formula  symmetry  case  functional  remark  result  lab value
SrAu<sub>2</sub>O<sub>4</sub>  I4<sub>1</sub>/a  -  DFT (r2SCAN)  -  shear elastic modulus 45 GPa; elastic modulus (E) 119 GPa  -
Y<sub>3</sub>IrO<sub>6</sub>  R-3  H in an interstitial position  the study of a defect (r2SCAN, against HSE06's band edges)  -  mid-gap defect formation energy in the most favourable chemical-potential limit 2.08 eV  -
PbGa<sub>2</sub>O<sub>4</sub>  Ama2  -  DFT (r2SCAN)  -  incompressibility 67 GPa  -
GaAl2N3  Cmc21  neutral N vacancy  r2SCAN with the RPA's correction  -  RPA-corrected E<sub>f</sub>(V_N) 5.23 eV  -
HoSc<sub>2</sub>Fe<sub>9</sub>  R-3m  (01-12) surface plane  DFT (r2SCAN)  -  surface formation energy 1.99 J/m2  -
SbAsS3  Pnma  -  r2SCAN+D4  -  atomic volume 23.9 Å³/atom  -
ZrTi<sub>2</sub>C<sub>3</sub>  P-3m1  -  DFT (r2SCAN)  -  incompressibility 247 GPa  -
Hf4TaN4  I4/m  -  DFT (r2SCAN)  -  minimum site-exchange energy of two unlike atoms 0.68 eV  -
YFeSi2  P21/m  -  DFT (r2SCAN)  -  incompressibility 103 GPa  -
Na6CuGe2  R-3m  -  DFT (r2SCAN)  -  shear elastic modulus 10 GPa; elastic modulus (E) 26 GPa  -
KLaSiS<sub>4</sub>  P2<sub>1</sub>  -  DFT (r2SCAN)  -  formation energy from the elements -1.70 eV atom⁻¹  -
Sc<sub>5</sub>Se<sub>6</sub>  C2/m  -  r2SCAN+rVV10  -  formation energy from the elements -1.96 eV atom⁻¹  -
AsS  Pbcn  -  HSE06 with spin-orbit coupling  -  computed VBM–CBM gap 1.20 eV  AsS (realgar, P21/c): band gap 2.5 eV
Mn<sub>2</sub>Ge<sub>3</sub>O<sub>8</sub>  C2/m  (111) surface plane  DFT (r2SCAN)  -  surface formation energy 1.01 J/m2  -
Cd<sub>5</sub>TeSe<sub>4</sub>  P3m1  Lu-for-Cd substitution  a hydrogen-like model (on r2SCAN+rVV10's band mass)  a hydrogen-like estimate  E<sub>C</sub> − E<sub>D</sub> (HSE06) 0.02 eV; distance of the deepest charge transition level from the closer band edge, calculated with HSE06 0.02 eV  -
Mo<sub>3</sub>Zn<sub>2</sub>N  P4<sub>1</sub>32  neutral missing N atom, N-rich  DFT (r2SCAN)  -  ΔE<sub>f</sub> 1.61 eV  -
Ti7NbN8  Fm-3m  (100) surface  DFT (r2SCAN)  on the Ti3NbN4 side of (100), N next to Nb, H to N and Nb  dissociation barrier of adsorbed NH<sub>3</sub> (r2SCAN) 1.01 eV; r2SCAN activation energy for NH<sub>3</sub> dissociation from the gas phase 0.11 eV; transition-state energy E<sub>TS</sub> for dissociative adsorption of NH<sub>3</sub> (r²SCAN) 0.113 eV  -
Y<sub>2</sub>C electride  R-3m  compare: elements  RPBE  -  GGA-RPBE atomic volume 23.67 Å³/atom; RPBE formation energy -0.303 eV atom⁻¹; maximum local magnetic moment (RPBE) 0.04 μ_B  volume 22.71 Å³/atom (diffraction)
ThSiTe  I4/mmm  -  r2SCAN+rVV10  -  shear elastic modulus 47 GPa; elastic modulus (E) 119 GPa  -
Hf<sub>4</sub>PdC<sub>3</sub>  R-3m  -  DFT (r2SCAN)  -  atomic volume 14.1 Å³/atom  -
Mg<sub>14</sub>CdAl  P-6m2  -  DFT (r2SCAN)  -  A({0001})/A<sub>total</sub> from the Wulff construction 24.3 %  -
Fe4Co8Ga3Ge  R-3m  -  DFT (r2SCAN)  -  atomic volume 11.4 Å³/atom  -
alpha-GaGeTe  -  gap: HSE06, wavelength: 589, thickness: 500  r2SCAN with independent particles and HSE06's gap  -  difference in optical absorption threshold between polarizations 0.09 eV; absorption coefficient at 589 nm 6.13 per μm; theoretical maximum solar cell efficiency for a film 500 nm thick 20.8 %; IPA optical dielectric constant 9.79  -
K<sub>16</sub>PbSi<sub>7</sub>Se<sub>8</sub>S<sub>16</sub>  Cm  -  r2SCAN+rVV10  -  net magnetic moment μ 0.00 μB/atom  -